At the PBE level, TiSiC2 (P3m1) shows a calculated band gap of 0.96 eV.

According to PBE, PdNiSi2 (Pmn2_1, no. 31) has a volume of 13.7 Å³/atom.

At the PBE level, ordered Sn0.125Si0.875 (R3m, no. 160) ((0001) in-plane biaxial strain of -2%) shows a lattice constant a of 3.885 Å, a lattice constant c of 39.41 Å, a density of 3.049 g/cm³, a mean distance to the nearest neighbour of 2.381 Å, a shortest distance from Si to its first shell of neighbours of 2.346 Å and a longest distance from Si to its first shell of neighbours of 2.609 Å.

According to GLLB-SC, antifluorite Na2Se ((110) in-plane biaxial strain of +2%) (remark: doubtful) has a hole mass (harmonic mean over directions) of 1.150 m_e.

At the PBEsol level, LiNa2CuSe2 (P-6m2, no. 187) ((0001) in-plane biaxial strain of +1%) (remark: without LO-TO splitting) shows a highest zone-center phonon of 445 cm-1.

At the PBEsol level, Ag2NiSn (Pm, no. 6) ((001) in-plane biaxial strain of +2.4%) shows a density of states within about 0.2 eV of the Fermi level of 0.401 states/eV per atom, an energy relative to the unstrained cell of 9.069 meV/atom and a mean in-plane stress, positive in tension of 3.502 GPa.

At the PBE+D3(BJ) level, SbTaBi2Cl2 (P-6m2) shows a density of states within about 0.2 eV of the Fermi level of 0.447 states/eV per atom.

At the PBE+D3(BJ) level, LiH2N (P4_2/ncm, no. 138) (remark: without LO-TO splitting) shows a highest zone-center phonon of 3317 cm-1. Measurements on LiH2N (I-4) find a highest zone-centre phonon of 3332 cm⁻¹ (asymmetric N-H stretch).